{"formula": "simple cubic Si", "xc": "SCC-DFTB (tight binding)", "atomic volume [Å^3/atom]": 16.9, "lab value": "Si (Fd-3m): volume = 20.02 Å³/atom (diffraction)"}